* AlV3 in Cmmm: rMS-RPBEl density of states within about 0.2 eV of the Fermi level 1.221 states/eV per atom, mean Fermi velocity 2.706 10⁵ m/s
* triiron aluminide (Fe3Al) in P6_3/mmc: DFT (PBEsol) formation energy -0.2 eV/atom; vs measured: Fe3Al (Fm-3m): formation enthalpy = -78 kJ/mol, or -0.202 eV/atom (assessed experimental data)
* Al5PtTi in P4/mmm: DFT-LDA density of states within about 0.4 eV of the Fermi level 0.513 states/eV per atom
* W2IrCo in P4/mmm, neutral Co-on-Ir antisite, 32-atom cell: DFT (PBEsol) density of states within about 0.4 eV of the Fermi level 0.628 states/eV per atom
* BaRh4Sn6 in I-42m, (001) facet, 9.6 Å thick film: r²SCAN+SOC (remark: doubtful: it includes the strain energy of another functional's geometry) surface energy 0.9 J/m2
* stannite-type copper zinc germanium sulfide, vanadium substituting for Ge, substituted fraction x = 1/4: HSE06 hybrid DFT calculated gap between filled and empty levels 0.933 eV, net spin moment of the cell 1 μB, largest spin moment on one atom 1.210 μB
* Pd8Zn2P in P4/mmm, Cd substituting for Zn, 1 in 8: DFT (PBEsol) substitution energy 0.2 eV
* Ag2MgSn in P4/mmm, Pb substituting for Sn, substituted fraction x = 1/8: TM (remark: doubtful: it includes the strain energy of another functional's geometry) substitution energy 0.6 eV
* TaW2CN2 in P3m1: DFT (PBEsol) density of states within about 0.4 eV of the Fermi level 0.300 states/eV per atom
* Nb2RuAl3 in P63/mmc: MACE-MPA-0 (machine-learned potential) formation energy -0.5 eV/atom
* Sr2Ca2Bi2S in I4/mmm: r²SCAN+SOC (remark: doubtful: it includes the strain energy of another functional's geometry) formation energy -1.5 eV/atom
* Hf6TiN7 in R-3, neutral Hf vacancy, 28-atom cell, from the pure elements: HSE06 hybrid DFT (remark: doubtful: it includes the strain energy of another functional's geometry) formation energy 1.3 eV
* CaCdMg2Se4 in I4/mmm: r2SCAN meta-GGA bulk modulus 63 GPa
* BrCl2INb in Immm, neutral I vacancy, simulation box of 30 atoms: BEEF-vdW calculated widest gap near the Fermi level 0.904 eV, calculated gap between filled and empty levels 0.000 eV
* As2Ge2Mg2PSb in C2: PET-OMAD-S (machine-learned potential) formation energy -0.2 eV/atom
* RhAsS in P213, (001) surface, 11.5 Å film: r²SCAN+D3(BJ) ionization energy 5.2 eV
* B4PAs2Sb in Pmm2, neutral B vacancy (next to 2 As and 2 P), 64-atom cell: HSE06 hybrid DFT calculated widest gap near the Fermi level 0.923 eV, calculated gap between filled and empty levels 0.000 eV
* LiH2N, neutral H vacancy in a sheet, 48-atom cell, from the pure elements: DFT (PBEsol) formation energy 2.6 eV
* Co2MoPt in I-4m2, (100) facet, 5.5 Å thick film: BLYP net magnetic moment 0.7 μB/atom
* In5Sr in P6/mmm, neutral antisite Sr on the In sublattice (14-fold site), simulation box of 36 atoms: r2SCAN meta-GGA (remark: doubtful) density of states within about 0.4 eV of the Fermi level 0.516 states/eV per atom
* Pb4SnSTe4 in Cm, Bi substituting for Te (site 4 of 4), 1 in 12: HSE06 hybrid DFT calculated widest gap near the Fermi level 0.584 eV, calculated gap between filled and empty levels 0.000 eV
* AsBiHg in P3m1: PET-OMat-S (machine-learned potential) (remark: doubtful: it relaxed to a cell whose proportions differ from the given one's by over 8%) volume 30 Å³/atom
* SrMg2PtGe in I4mm: r2SCAN meta-GGA lattice constant a 4.453 Å, lattice constant c 11.33 Å
* lead metastannate (PbSnO3) in C2/m, (100) facet, 6.3 Å thick film: HSE06 hybrid DFT ionization energy 7.6 eV
* Pd3Sc4Zn in P4/mmm, neutral Pd vacancy (next to 5 Pd, 8 Sc and 1 Zn), relative to the pure elements, supercell of 32 atoms: r2SCAN meta-GGA formation energy 2.5 eV
* MgFe2P2O8 in P1, neutral O vacancy (site 7 of 8), 26-atom cell: r2SCAN meta-GGA calculated gap between filled and empty levels 0.378 eV
* SSe2TeZn4 in I-4, neutral antisite Zn on the S sublattice, simulation box of 32 atoms: HSE06 hybrid DFT (remark: doubtful: a hybrid seldom loses a moment, so this one has probably kept a false state from its start) calculated widest gap near the Fermi level 1.480 eV, calculated gap between filled and empty levels 0.000 eV, net spin moment of the cell 0.000 μB, largest spin moment on one atom 0.000 μB
* Ga2GeRh2 in P-3m1, (10-10) facet, 14.3 Å thick film: r²SCAN+D3(BJ)-ATM work function 4.6 eV
* Pb3S5Zn2 in C2/m: MACE-MPA-0 (machine-learned potential) bulk modulus 30 GPa
* CaSeTeY in R3m, (11-20) facet, 4.2 Å thick film: DFT-LDA calculated band gap 0.0 eV
* gamma-Ge3N4 in Fd-3m: r2SCAN meta-GGA lattice constant a 8.224 Å; vs measured: a = 8.213 Å (γ, spinel)
* Ba2Au4Ga3Sb in P-4m2, Ge substituting for Sb, 1 in 4: HSE06 hybrid DFT density of states within about 0.4 eV of the Fermi level 0.399 states/eV per atom